DFT results

At the DFT (PBEsol) level, LiCuMn4S8 (No. 216) (using the LiCuTi4S8 cell parameters) (remark: doubtful) shows a N(E) within ~0.4 eV of EF of 0.518 states/eV per atom and a DOS spin polarization near EF of -59.70 %. At the rVV10 level, BaPbZr2O6 (No. 25) (+3% uniaxial deformation along [001]) shows an E_strained − E_unstrained of 5.622 meV/atom and a uniaxial stress (tension positive) of 3.578 GPa. According to HSE06@PBE, SiC (No. 166) has a calculated band-gap energy of 1.25 eV. When SiC (6H, P63mc) is measured, the band gap is 3.0 eV (298 K). At the DFT (PBEsol) level, ScInAl2N4 (No. 10) (sheared by +2.4% between the [001] and [010] axes) shows an E_strained − E_unstrained of 3.091 meV/atom and a shear stress τ of 4.086 GPa. At the HSE06@PBE level, InAlO3 (No. 74) (biaxial ε∥ = +1%, (010) plane) shows a calculated band-gap energy of 3.06 eV. At the spline MEAM (force field) level, type-VIII clathrate Si (pressure: 1.5 GPa) shows an atomic volume of 21.6 Å3/atom. Experiment gives Si (Fd-3m) at ambient pressure a volume of 20.02 Å³/atom (diffraction). According to MACE-MPA-0 (machine-learned potential), hcp Rb has a modulus of rigidity (Hill average) of 0.80 GPa, a VRH-averaged elastic modulus E of 2.22 GPa, a C11 of 4.17 GPa, a C12 of 2.79 GPa, a C13 of 2.72 GPa and a C33 of 5.79 GPa. In the lab, Rb (Im-3m) shows a Young's modulus of 2.4 GPa. In the lab, Rb (bcc (A2), Im-3m) shows a shear modulus of 0.912 GPa. According to DFT (PBE), HfZrSn2S8 (C2/m) (+1% uniaxial strain along [010]) has an atomic volume of 24.4 Å3/atom.